Calculated properties

HSE06@PBE run on ordered Ga₀.₅Al₀.₅P (112̄0) surface in R3m, 5.8 Å thick layer finished: ionization potential = 6.0 eV
PBEsol run on TiTaC₂ (101̄0) surface in R3̄m, 3.6 Å thick layer finished: work function = 3.7 eV
MACE-MPA-0 (machine-learned potential) run on A15 Nb₃Ge in Pm3̄n, W_Nb, 1 out of 24 finished: substitution energy = 0.4 eV
PBE run on TiSe₂, nanosheet, +3% in-plane biaxial strain finished: density of states within about 0.4 eV of the Fermi level = 0.249 states/eV per atom
HSE06 run on SnPb₂SeTe₂ (101̄0) surface in P3̄m1, 15.4 Å thick layer finished: electron affinity = 3.8 eV
PET-OMat-S (machine-learned potential) run on ordered Sn₀.₅Si₀.₅C in P3m1, V_C× (site 5 of 6), 36-atom supercell, referenced to the pure elements finished: defect formation energy = 2.2 eV
PBEsol run on MnP-type NiSi in Pnma finished: density of states within about 0.2 eV of the Fermi level = 0.244 states/eV per atom
PBEsol run on HfTiN2 in P4/mmm, (110) surface, 8.8 Å film finished: surface energy = 1.6 J/m²
PBEsol run on NaBaBi (101̄0) surface in P6̄2m, 22.3 Å thick layer finished: mean distance to the nearest neighbour = 3.352 Å, distance between the film's outermost nuclei = 20.87 Å, shortest distance between two atoms = 3.202 Å
PBE run on In, thin film exposing the (001) face, ~12 Å thick, outermost In replaced by Fe finished: work function = 3.7 eV
PBE run on BaS₂ in C2/c finished: volume = 30 Å³ per atom [measured: volume 29.04 Å³/atom (diffraction)]
WC run on HfO₂ in P4₂/nmc (remark: doubtful: it includes the strain energy of another functional's geometry) finished: energy of formation = -3.5 eV per atom [measured: HfO2 (phase not stated): formation enthalpy -1118 kJ/mol (298 K)]
r2SCAN+D3(BJ) run on ordered W₀.₂₅Mo₀.₇₅Se₂ in P6̄m2, Nb_Mo (site 1 of 2), 1 out of 9 finished: lattice constant a = 3.317 Å, lattice constant c = 25.89 Å, mean distance from the doped site to its 6 nearest neighbours = 2.564 Å, change in volume per atom = 0.363 %
optB88-vdW run on ordered MoS₁.₅Se₀.₅ in P3m1, Mo_S× (site 3 of 3), 24-atom supercell (remark: doubtful) finished: net spin moment of the cell = 2 μB, largest spin moment on one atom = 1.756 μB
PBE run on HfZr₅N₆ (010) surface in C2/m, 14.5 Å thick layer (remark: doubtful: it includes the strain energy of another functional's geometry) finished: surface energy = 2.5 J/m²
PBEsol run on ordered In₀.₆Al₀.₄P (100) surface in I4̄m2, 6.1 Å thick layer finished: electron affinity = 4.9 eV
PBE run on ordered AlP₀.₅As₀.₅ in R3m, V_P×, 28-atom supercell under -1% (0001) biaxial strain ({111} of the parent cubic lattice), pure-element chemical potentials (remark: doubtful: it includes the strain energy of another functional's geometry) finished: defect formation energy = 4.1 eV
PBEsol run on ordered Ba₀.₅Sr₀.₅TiO₃ in Cm finished: volume = 12 Å³ per atom
HSE06 run on brownmillerite Ba₂In₂O₅, V_In× (4-fold site), 36-atom supercell finished: computed widest gap near the Fermi level = 1.361 eV, computed gap between filled and empty levels = 0.073 eV, net spin moment of the cell = 3 μB, largest spin moment on one atom = 0.770 μB [measured: Ba2In2O5 (Ima2): optical gap 2.94 eV (at an unstated temperature, by diffuse reflectance spectroscopy, on a polycrystal)]
PBE run on BaClBr (100) surface in P4/nmm, 4.9 Å thick layer finished: electron affinity = 2.2 eV
HSE06@PBE run on GaAlAs2 in Cm, (010) surface, 10.1 Å film finished: ionization potential = 5.5 eV
r2SCAN run on ordered GeS₀.₂₅Se₁.₇₅ in C2 finished: lattice constant a = 11.10 Å, lattice constant b = 5.956 Å, lattice constant c = 11.21 Å
PBEsol run on Ca₂NH (101̄0) surface in P3̄m1, 12.0 Å thick layer finished: computed band gap = 0.7 eV
rev-vdW-DF2 run on KSbSe₂ (001) surface in P2/c, 6.3 Å thick layer finished: ionization potential = 5.0 eV